Computed values

| formula | symmetry | system | theory | result | expt. |
|---|---|---|---|---|---|
| FeN₂Sr | Cmce, #64 | - | PET-OMat-S (machine-learned potential) | K0 87 GPa | - |
| CuIrMg₃ | Cmcm, #63 | (1 1 0) face, 8.6 Å thin film | HSE06 | work function Φ 3.5 eV | - |
| Ti5In6 | Immm | (001) surface, 19.8 Å film | HSE06 | computed band gap 0.0 eV | - |
| α-B | R3̄m, #166 | substitutional lithium impurity (6-fold site), 1 out of 48 | HISS | computed largest Eg near the Fermi energy 0.992 eV; computed E_LUMO − E_HOMO 0.992 eV | undoped B (phase not stated): band gap = 1.55 eV (298 K) |
| C₃CrMoW | P3m1, #156 | neutral tungsten-on-molybdenum antisite, 24-atom simulation cell, with respect to the elemental phases | PBEsol | defect formation enthalpy ΔHf 0.0 eV | - |
| rhombohedral Ba₂BiO₆Ta | - | niobium replacing bismuth, 1 out of 4 | HSE06 | computed largest Eg near the Fermi energy 1.299 eV; computed E_LUMO − E_HOMO 1.245 eV; total spin moment per cell 2 μB | Ba2BiO6Ta (R-3): band gap = 3.2 eV (film, 40 nm, optical absorption) |
| CoNi₂Pt₃Si₆ | P4mm, #99 | aluminum replacing nickel (site 1 of 2), 1 out of 8 | PBEsol | substitution energy 2.2 eV | - |
| As₂Ga₂InSb | Cm, #8 | (0 1 0) face, 4.2 Å thin film | HSE06 | IP 5.5 eV | - |
| PoY | Fm3̄m, #225 | - | r2SCAN | computed band gap 0.0 eV | - |
| O₆TiZr₂ | P4₂/mnm, #136 | (1 0 0) face, 4.8 Å thin film | HSE06 | electron affinity 3.3 eV | - |
| HfNbO₈Ta₂ | Pmmm, #47 | - | PBEsol | volume per atom 12 A^3/atom | - |
| zircon-type ScAsO4 | I41/amd | - | MACE-MPA-0 (machine-learned potential) | volume per atom 12 A^3/atom | - |
| Ge₂Pt₃ | Cmcm, #63 | - | r2SCAN | cell parameter a 3.479 Å; lattice parameter b 12.24 Å; unit-cell parameter c 7.600 Å | - |
| Cd₃O₇Zn₄ | Cm, #8 | magnesium replacing zinc (site 1 of 4), 1 out of 12 | r²SCANh | computed largest Eg near the Fermi energy 1.040 eV; computed E_LUMO − E_HOMO 1.040 eV | - |
| Ge₂Ru₃V₂ | R3m, #160 | (112̄0) face, 10.4 Å thin film | PBEsol | work function Φ 4.6 eV | - |
| AlRuZr | Cmcm, #63 | (1 0 0) face, 6.1 Å thin film | PBEsol | work function Φ 4.3 eV | - |